When BaPbO3 (C2/m) is measured, the volume is 15.47 Å³/atom (diffraction). PBE predicts that cubic perovskite BaPbO3 has a volume per atom of 17.0 Å^3/atom.
PBE predicts that Zr3Ge3N8 (Imm2) (+2% uniaxial strain along [001], other dimensions held) has a computed band gap Eg of 0.71 eV.
LDA gives RuBN2 (P-6m2) (on the lattice of FeBN2) a density of states at the Fermi energy of 0.177 states/eV per atom and an avg. Fermi velocity vF of 7.747 10⁵ m/s.
When LiNbO3 (R-3c) at ambient pressure is measured, the volume is 10.29 Å³/atom (diffraction). PET-OMAD-S (machine-learned potential) gives paraelectric LiNbO3 (at 3 GPa) a volume per atom of 10.4 Å^3/atom.
Measurements on V3Si (Pm-3n) find a band gap of 0 eV (a metal, no gap). r²SCAN+rVV10 gives A15 V3Si (Pm-3n) a computed band gap Eg of 0.00 eV.
LDA gives orthorhombic PdAuSn8 (C222) (remark: doubtful) a density of states within about 0.2 eV of the Fermi energy of 0.447 states/eV per atom.
r²SCAN+rVV10 predicts that tetragonal RuPt (P4/mmm) (remark: without LO-TO splitting) has a top zone-centre optical mode of 209 cm-1.
HSE06@PBE gives hexagonal BaCaO2 (P-6m2) a computed Eg^dir of 4.544 eV.